Calculated properties

When Ag5Al4 (#71) (+2.4% (010) biaxial strain) is calculated with PBEsol, the cell volume per atom is 16.4 Å³ per atom.

When NiCu (#221) is calculated with HSEsol, the calculated energy gap is 0.00 eV.

Experiment gives unstrained Si (4-layer polytype, P63/mmc) a band gap of 1.2 eV (optical transmission). When hexagonal diamond Si (P63/mmc) (+1.5% shear strain between [0001] and [1-100]) is calculated with mBJ, the calculated energy gap is 1.10 eV.

We ran PBEsol on Ni2AuAgIn2 (Amm2) and found that its calculated energy gap is 0.00 eV.

We ran r2SCAN on BaCdO2 (#129) and found that its mass per unit volume is 6.520 g/cm3, its mean NN distance is 2.281 Å, its cell parameter a is 4.203 Å, its c-axis length is 8.125 Å and its average nearest-neighbor distance at the 5-coordinate Cd site is 2.239 Å.

Experiment gives GeO2 (amorphous) a longitudinal speed of sound of 3510 m/s, a transverse speed of sound of 2.21 km/s (290 K) and a Debye temperature of 309 K (low-temperature limit). Experiment gives GeO2 (amorphous, vitreous) a Poisson's ratio of 0.19 (77 K). When beta-cristobalite-type germanium dioxide (#122) is calculated with HSE06, the elastic constant C33 is 56.87 GPa, the elastic constant C44 is 20.26 GPa, the Voigt-Reuss-Hill Poisson ratio ν_VRH is 0.213, the aggregate compressional wave velocity VP is 4.004 km s⁻¹, the aggregate shear-wave velocity VS is 2.419 km s⁻¹ and the θD from elastic constants is 312.4 K.

When ScZnAlSn (#47) is calculated with PBEsol, the near-Fermi-level density of states (DOS, window half-width ≈ 0.2 eV) is 0.427 states/eV per atom, the avg. Fermi velocity vF is 6.207 10⁵ m/s, the G_VRH is 45.02 GPa, the Hill-averaged Young's modulus is 113.8 GPa, the Voigt-Reuss-Hill Poisson ratio ν_VRH is 0.264 and the aggregate compressional wave velocity VP is 4.911 km s⁻¹.

When C23H12F3NO6Te4 (#2) is calculated with DSH, the calculated direct band gap is 2.220 eV.

We ran r2SCAN on Mg3Y4Co2 (#10) (-1.5% strain applied along the [100] axis) and found that its calculated energy gap is 0.00 eV.

We ran LDA on Hg3ZnSe4 (Amm2) and found that its cell volume per atom is 26.5 Å³ per atom.

When V5AuC2 (#71) is calculated with r²SCAN+SOC (remark: doubtful: it includes the strain energy of another functional's geometry), the formation energy is -0.44 eV per atom.

We ran HSE06 on zirconia (#29) (+1.5% (010) biaxial strain) (remark: doubtful) and found that its electron effective mass is 1.23 m_0.

When Cu4ZnHgSn2Se6Te2 (#8) (-3% strain applied along the [010] axis) is calculated with HSE03, the calculated energy gap is 0.19 eV.

When Zr2NbMo3 (#166) is calculated with PET-MAD-S 1.6 (machine-learned potential), the lowest optical-branch frequency at the BZ center (negative for an imaginary mode) is 145.6 cm^-1.

When Na2LiSbSe4 (#82) is calculated with mBJ, the strong-absorption edge at α = 10 × 10⁴ cm⁻¹ is 2.741 eV, the R(589 nm) is 17.22 %, the real part of the complex refractive index at 589 nm is 2.418, the k at 589 nm is 0.000, the real part of the complex refractive index at 193 nm is 1.278 and the k at 193 nm is 0.411.

When LaSmRh4Si4 (Cmmm) (-0.5% biaxial strain in the (010) plane) is calculated with PBEsol+DMFT, the quasiparticle mass enhancement is 1.041.